DFT results

When HfZr3Se8 (space group R-3m) (at 7.5 GPa) is calculated with DFT-PBE, the volume is 22.1 Å³/atom.
We ran DFT (LDA) on β-tridymite SiO$_2$ (space group P6$_3$/mmc) (uniaxially strained by -2% along [1$\bar{1}$00]) and found that its volume is 16.8 Å³/atom. In the lab, unstrained SiO2 (P63/mmc) shows a volume of 15.23 Å³/atom (diffraction).